1. cubic double perovskite TaYbBa2O6: r2SCAN average volume per atom 15 Å3/atom [measured: volume 14.77 Å³/atom (diffraction)]
2. 3R-NbS2 (R3m): r2SCAN+rVV10 vibrational contribution to the free energy at 50 K 47 meV/atom, vibrational contribution to the free energy at 100 K 45 meV/atom, vibrational contribution to the free energy at 200 K 33 meV/atom, vibrational contribution to the free energy at 298 K 13 meV/atom, vibrational contribution to the free energy at 600 K -91 meV/atom, vibrational contribution to the free energy at 1000 K -287 meV/atom